DFT results

rock-salt ZnO by PBEsol+D3(BJ) → volume 9.5 Å³ per atom [measured: ZnO (P63mc): volume 11.90 Å³/atom (293 K, diffraction)]
Pb2ZrTiO6 [I4mm, tetragonal] by DFT (PBEsol) → volume 13.3 Å³ per atom
3R-MoSSe [R3m, rhombohedral] by SevenNet-l3i5+D3(BJ) (machine-learned potential) → volume 18.3 Å³ per atom
Ta2WVO8 [P2/m] by SevenNet-l3i5 (machine-learned potential) (remark: doubtful: it relaxed to a cell whose proportions differ from the given one's by over 8%) → volume 12.1 Å³ per atom
Mg3Al2Si3N8 [Pm, monoclinic] by SevenNet-l3i5 (machine-learned potential) → volume 10.8 Å³ per atom
zinc-blende AlP [F-43m, cubic] by DFT (LDA) → volume 20.0 Å³ per atom
half-Heusler LiCdAs [F-43m, cubic] by PET-MAD-S 1.6 (machine-learned potential) → volume 20.5 Å³ per atom
rhombohedral Bi [R-3m] by WC → volume 35.0 Å³ per atom [measured: volume 34.99 Å³/atom (4 K, diffraction)]
B2 ScRu by DFT (PBEsol) → volume 15.9 Å³ per atom [measured: volume 16.43 Å³/atom (diffraction)]
HfZr2Se6 [P-31m, trigonal] by DFT (LDA) → volume 23.9 Å³ per atom
Nb6PbSi [Pm-3, cubic] by DFT (PBEsol) → volume 17.4 Å³ per atom
SnGeSi2O8 [C2, monoclinic] by PBE+D3(BJ) → volume 14.0 Å³ per atom
Cs2ScInF6 [Fm-3m] by DFT (PBE) → volume 21.2 Å³ per atom
Fe2B [I4/mcm, tetragonal] by SevenNet-0 (machine-learned potential) → volume 9.0 Å³ per atom [measured: volume 9.24 Å³/atom (diffraction)]
PtSeS [P21/c, monoclinic] by MACE-MPA-0 (machine-learned potential) (remark: doubtful: it relaxed to a cell whose proportions differ from the given one's by over 8%) → volume 25.4 Å³ per atom
cubic BaPbO3 [Pm-3m] by DFT (PBEsol) → volume 15.8 Å³ per atom [measured: BaPbO3 (C2/m): volume 15.47 Å³/atom (diffraction)]
NiAl3 [Pnma] by DFT (PBE) → volume 14.7 Å³ per atom
AlGa2P3 [Cmc21, orthorhombic] by DFT (PBEsol) → volume 20.6 Å³ per atom
hexagonal LiO [P63/mmc, hexagonal] by DFT (PBE) → volume 8.3 Å³ per atom [measured: volume 8.47 Å³/atom (diffraction)]
Ni [Fm-3m] by DFT (PBE) → volume 10.9 Å³ per atom [measured: volume 10.94 Å³/atom (diffraction)]
cubic diamond (C) by DFT (PBEsol) → volume 5.6 Å³ per atom [measured: volume 5.67 Å³/atom (303 K, diffraction)]
Sc2InN3 [I4/mmm, tetragonal] by DFT (PBE) → volume 12.0 Å³ per atom
LiCrRu2 [Fm-3m, cubic] by MACE-MPA-0 (machine-learned potential) → volume 12.3 Å³ per atom
Ta2O5 [Pmmn, orthorhombic] by DFT (PBEsol) → volume 13.8 Å³ per atom [measured: Ta2O5 (Pmmm): volume 12.73 Å³/atom (diffraction)]